Calculated properties

ordered Mg₀.₅Cd₀.₅Te (P-4m2, tetragonal); r2SCAN+D3(BJ); V/N: 33.9 Å^3/atom
Ga2Al2N3Sb (Pm), -0.75% biaxial strain in the (001) plane; DFT (r2SCAN); V/N: 14.7 Å^3/atom
ScNaSTe (R3m, rhombohedral), R3m-ordered, unlike-pair fraction 33%; PET-OMAD-S (machine-learned potential); V/N: 23.5 Å^3/atom
ordered Mo₀.₅W₀.₅Te₂ (P-6m2, hexagonal); rev-vdW-DF2; V/N: 25.4 Å^3/atom
WTa₂CN₂ (Amm2, orthorhombic); PET-MAD-S 1.6 (machine-learned potential); V/N: 10.7 Å^3/atom
In₆SbAs₂P₃ (P31m, trigonal), +1% biaxial strain parallel to (0001); GFN1-xTB (tight binding); V/N: 28.5 Å^3/atom
Sr2RuSnO6 (P4/mmm); MACE-MPA-0 (machine-learned potential); V/N: 13.3 Å^3/atom
cubic hafnium oxide (Fm-3m, cubic); PW91; V/N: 11.0 Å^3/atom; vs expt.: volume = 11.15 Å³/atom (diffraction)